{"formula": "monoclinic CdSb4", "sg": "P21/c, monoclinic", "xc": "PBE", "N(E) within ~0.4 eV of E_F [states/eV per atom]": 0.211}
{"formula": "orthorhombic SrSnO3", "sg": "Imma, orthorhombic", "xc": "rigid-ion Morse (force field)", "ΔE (vs. Pnma phase) [meV atom⁻¹]": 0.82}
{"formula": "triclinic Mg4ZrSnSi2N8", "sg": "P1, triclinic", "xc": "PET-OMat-S (machine-learned potential)", "bulk modulus B [GPa]": 139}
{"formula": "cubic CsAgMoS4", "sg": "F-43m, cubic", "xc": "SCAN", "conduction-band effective mass [m₀]": 1.46}
{"formula": "orthorhombic PtCu3Al8", "sg": "C222, orthorhombic", "case": "-2% biaxial strain in the (100) plane", "xc": "PBEsol", "remark": "doubtful", "elastic strain energy [meV atom⁻¹]": 8.722}
{"formula": "In2GaYN4", "sg": "Pm", "case": "+1% uniaxial strain along [001]", "xc": "r2SCAN", "elastic strain energy [meV atom⁻¹]": 0.658, "longitudinal stress in uniaxial tension (+) or compression (−) [GPa]": 1.485}
{"formula": "Ca2BiCl", "sg": "P3m1", "xc": "PBEsol", "bulk modulus B [GPa]": 28}
{"formula": "monoclinic Ge11Si", "sg": "Cm, monoclinic", "xc": "PET-OMat-S (machine-learned potential)", "remark": "without LO-TO splitting", "top zone-centre optical mode [cm^-1]": 367}
{"formula": "SnSi9", "sg": "I-4m2", "case": "-0.5% uniaxial strain along [001]", "xc": "PBEsol", "cell volume per atom [Å³ per atom]": 21}
{"formula": "ZrNBr", "case": "two-dimensional (2D) nanosheet, on the lattice of ZrNCl", "xc": "HSE06@PBE", "E_vac − E_CBM [eV]": 4.0}
{"formula": "monoclinic Ti2WNiSi4", "sg": "Pm, monoclinic", "case": "+1.2% biaxial strain in the (001) plane", "xc": "PET-OMat-S (machine-learned potential)", "cell volume per atom [Å³ per atom]": 14}
{"formula": "GeFe2O4", "sg": "Fd-3m", "xc": "PBE", "magnetic moment [μB/atom]": 1.1}
{"formula": "rhombohedral Pb2HfTiO6", "sg": "R3m, rhombohedral", "xc": "PBEsol", "directionally averaged hole effective mass (harmonic mean) [m₀]": 0.616, "Hill shear modulus [GPa]": 37.36, "E_Hill [GPa]": 102.9, "ΔE (vs. Amm2 phase) [meV atom⁻¹]": -3.10}
{"formula": "W2NbAl9", "sg": "P-1", "xc": "PBE", "formation energy [eV per atom]": -0.2}
{"formula": "tetragonal Sc6ZnInC2", "sg": "P4/mmm, tetragonal", "xc": "MACE-MPA-0 (machine-learned potential)", "bulk modulus B [GPa]": 95}
{"formula": "h-MgO", "case": "-2.4% biaxial strain in the (11-20) plane", "lab value": "unstrained MgO (Fm-3m): volume = 9.34 Å³/atom (296 K, diffraction)", "xc": "PBEsol", "cell volume per atom [Å³ per atom]": 11}
{"formula": "rhombohedral V5CN4", "sg": "R-3m, rhombohedral", "xc": "GFN1-xTB (tight binding)", "cell volume per atom [Å³ per atom]": 8}
{"formula": "La2RuAlO6", "sg": "P4/mmm", "xc": "PBE", "remark": "doubtful", "largest local spin magnetic moment μ_spin [μB]": 0.318}
{"formula": "orthorhombic TiCoNi2Si8", "sg": "Cmmm, orthorhombic", "xc": "PBEsol", "theoretical electronic band gap [eV]": 0.0}
{"formula": "tetragonal Hf2ZrTiO8", "sg": "P-42m, tetragonal", "case": "+1.2% biaxial strain in the (001) plane", "xc": "PBEsol", "elastic strain energy [meV atom⁻¹]": 3.995, "average in-plane stress (tensile positive) [GPa]": 5.312}
{"formula": "monoclinic CdSiO3", "sg": "C2/m, monoclinic", "case": "-4.5% biaxial strain in the (100) plane, other dimensions held", "lab value": "unstrained CdSiO3 (P21/c): band gap = 5.1 eV (powder, 10 K, synchrotron UV-VUV luminescence excitation edge)", "xc": "HSE06@PBE", "theoretical minimum direct energy gap [eV]": 4.025}
{"formula": "Sn2SSe3", "sg": "P-3m1", "case": "at 1.5 GPa", "xc": "PBE+D3", "theoretical minimum direct energy gap [eV]": 0.995}
{"formula": "hexagonal Nb6AlSiC4", "sg": "P-6m2, hexagonal", "xc": "WC", "cell volume per atom [Å³ per atom]": 13}
{"formula": "AlSb", "case": "two-dimensional (2D) nanosheet", "xc": "LDA (VWN)", "N(E) within ~0.2 eV of E_F [states/eV per atom]": 0.474}